Computed values

crystal; symmetry; case; experimental value; functional; remark; volume [Å³ per atom]
CaAl2ZrO6; P4/mmm; -; -; MACE-MPA-0 (machine-learned potential); -; 10.0
CuMn4Hf5; P4/mmm; -; -; DFT-HSE06; doubtful: the run may have ended in a false, metastable or unconverged electronic or spin state; 17.6
RuCa3S6; R-3c; -; -; DFT-r2SCAN; -; 22.1
Al4Ni5Mo; P4/mmm; -; -; PET-OMat-S (machine-learned potential); -; 12.2
Zr2HfCr2S8; C2/m; -; -; DFT-PBEsol; -; 18.8
TiRu2Al5; Pmmm; -; -; HSE12s; -; 14.1
MoVB; Cmcm; -; -; DFT-r2SCAN; -; 11.3
Ag2BaSiSe2Te2; Fmm2; uniaxially strained by +3% along [001]; -; DFT-r2SCAN; -; 29.7
Al2V2K2O7; Cm; -; -; PBE+U; -; 18.9
InSb2Se4; Cm; Cm order; -; r2SCAN+D3(BJ); -; 26.7
Cd3Ag2Au4; C2/m; -; -; HSE12s; -; 18.9
Ga2In2B4AsP7; P1; P1 ordering, 32% unlike pairs; -; PET-OMat-S (machine-learned potential); -; 17.1
Cu3AsS3Se; Ama2; -; -; PET-OMat-S (machine-learned potential); -; 19.5
PbSnSeTe; P4/nmm; -1.5% equibiaxial strain in (001); -; rev-vdW-DF2; -; 29.9
GaNbF3; Pm-3m; -; -; vdW-DF3-opt1; -; 14.9
V2Mg3O8; R-3m; -; -; DFT-HSE06; -; 11.1
C40 CrSi2; P6_222; uniaxially strained by +1% along [11-20]; unstrained CrSi2 (P6422): volume = 12.02 Å³/atom (diffraction); PET-MAD-S 1.6 (machine-learned potential); -; 11.7
CaCu2TiS4; I222; at 3 GPa; -; PET-OMAD-S (machine-learned potential); -; 17.8
NbCsRb2O4; Ama2; -; -; DFT-PBEsol; -; 24.8
Fe2NiSe4; C2/m; -2.25% equibiaxial strain in (001); -; DFT-r2SCAN; doubtful; 17.2
C9H6FNO3S; P-1; -; volume = 11.53 Å³/atom (298 K, diffraction); r2SCAN+D3(BJ)-ATM; -; 10.6
In2Cu2S3Te; C2; at 3 gigapascals; -; MACE-MPA-0+D3(BJ) (machine-learned potential); -; 22.1
Al2InScO6; Cm; -; -; SevenNet-0 (machine-learned potential); -; 11.0
Ga3Ba7O2; Cmmm; -; -; DFT-r2SCAN; -; 31.6